Q: What does HSE06 give for rhombohedral Be2Zn5S4Se3 in R3m, #160?
A: The computed max. energy gap near E_F is 3.103 eV and the computed E_gap (HOMO-LUMO) is 3.103 eV.

Task: estimate the HSE06 result for substitutional cadmium on the zirconium site (Cd_Zr) in tetragonal ZrGeO4 (zirconium germanate) in I4_1/a, #88 (1 in 4).
Answer: computed max. energy gap near E_F 4.407 eV, computed E_gap (HOMO-LUMO) 0.168 eV, net μ_spin per cell 2 μB and highest spin magnetic moment among all atomic sites 0.371 μB

Task: estimate the HSE06 result for a neutral antimony monovacancy (V_Sb) in monoclinic Pd5Au2Sb (palladium gold antimonide) in C2/m, #12 (32-atom cell, from the pure elements) (remark: doubtful: it includes the strain energy of another functional's geometry).
Answer: formation enthalpy 3.42 eV

Q: What does HSE06 give for a (110)-oriented tetragonal intermetallic LaY4Al5 surface in P4/mmm, #123 (10.2 Å film)?
A: The computed bandgap energy is 0.00 eV.

Q: What does r2SCAN give for the neutral hydrogen interstitial (H_i) in monoclinic HfSn3O8 (hafnium tin oxide) in P2, #3 (24-atom cell)?
A: The largest host-atom relaxation distance is 0.236 Å.

Task: estimate the rev-vdW-DF2 result for the (010) surface of Ti3Sn in Cmcm (15.6 Å film).
Answer: vacuum work function 4.00 eV

Task: estimate the r2SCAN result for Cd substituting for Ag (site 2 of 2) in Ag2La4HgSn in Pmmm (12.5% Cd).
Answer: unit cell dimension a 3.824 Å, b lattice parameter 7.756 Å, cell parameter along the c axis 7.881 Å, average distance from the impurity site to the 8 nearest atoms 3.384 Å and ΔV_atom/V_atom 0.587 %

Task: estimate the rigid-ion Morse (force field) result for monoclinic ordered Sr0.5Ca0.5Mg2O3 in C2/m, #12.
Answer: volume per atom 12.0 Å³ per atom

Q: What does r2SCAN give for a (11-20)-oriented rhombohedral ordered Mg0.4Zn0.6S0.6Te0.4 surface in R3m, #160 (8.2 Å film)?
A: The surface formation energy is 0.37 J m-2.

Q: What does SevenNet-l3i5 (machine-learned potential) give for orthorhombic Mg5Zn2O7 (magnesium zinc oxide) in Immm, #71?
A: The Voigt–Reuss–Hill shear modulus is 84.07 GPa, the Hill-averaged Young's modulus is 212.5 GPa and the Voigt-Reuss-Hill Poisson ratio ν_VRH is 0.264.

Task: estimate the WC result for the (100) face of tetragonal Ba2ScO4 (barium scandium oxide) in I4/mmm, #139 (4.1 Å film).
Answer: vacuum work function 3.83 eV

Task: estimate the PBEsol result for a (110)-oriented tetragonal intermetallic VPd2Cu surface in P4/mmm, #123 (3.8 Å film).
Answer: surface formation energy 2.13 J m-2

Task: estimate the mBEEF result for tetragonal intermetallic ScZrRuCo in P4mm, #99.
Answer: average DOS within approximately ±0.2 eV of the Fermi level 0.400 states/eV per atom, ⟨v_F⟩ 4.587 10⁵ m/s and spin polarization near the Fermi level 29.96 %

Q: What does HSE12 give for a (100)-oriented tetragonal ordered Mg0.4Zn0.6S0.8Se0.2 surface in I-4m2, #119 (7.8 Å film)?
A: The valence band maximum below the vacuum level is 6.86 eV.

Task: estimate the r2SCAN result for the (101) surface of TaNi4Al5 in P4/mmm (11.2 Å film).
Answer: average DOS within approximately ±0.2 eV of the Fermi level 0.455 states/eV per atom

Q: What does PBEsol give for a neutral barium monovacancy (V_Ba) in monoclinic BaZrGeO5 in C2/c, #15 (32-atom cell)?
A: The net μ_spin per cell is 2 μB and the highest spin magnetic moment among all atomic sites is 0.427 μB.

Task: estimate the HSE06 result for InGa6As3Sb4 in Imm2.
Answer: computed max. energy gap near E_F 0.496 eV and computed E_gap (HOMO-LUMO) 0.496 eV

Task: estimate the r2SCAN result for the (100) surface of Nb6Mo in C2/m (15.3 Å film).
Answer: mean nearest-neighbor separation 2.762 Å, vertical distance between the film's topmost and bottommost nuclei 14.01 Å and minimum nearest-neighbour distance 2.588 Å

Task: estimate the PBEsol result for Mg4NiO5 in C2/m.
Answer: CBM effective mass 2.54 m_0

Q: What does vdW-DF3-opt2 give for substitutional lead on the aluminum site (Pb_Al) in tetragonal Ti2IrPtCu2Al2 in P-4m2, #115 (1 in 8) (remark: doubtful: it includes the strain energy of another functional's geometry)?
A: The substitution energy E_sub is 2.18 eV.

Task: estimate the LDA result for a (100) film of Zr2Sn (about 8 Å thick, with Pb for the outermost Sn).
Answer: vacuum work function 4.04 eV

Q: What does HSE06 give for a (001)-oriented monoclinic intermetallic MnCoPt2Ni2 surface in P2/m, #10 (6.3 Å film)?
A: The vacuum work function is 4.63 eV.

Task: estimate the PBEsol result for the (100) surface of PbCdZn2Se4 in I-4 (15.3 Å film).
Answer: valence band maximum below the vacuum level 5.23 eV

Q: What does Stillinger-Weber (force field) give for orthorhombic CdTe (cadmium telluride) in Pbca, #61?
A: The volume per atom is 36.9 Å³ per atom.
Experiment gives CdTe (F-43m) a volume of 34.01 Å³/atom (diffraction).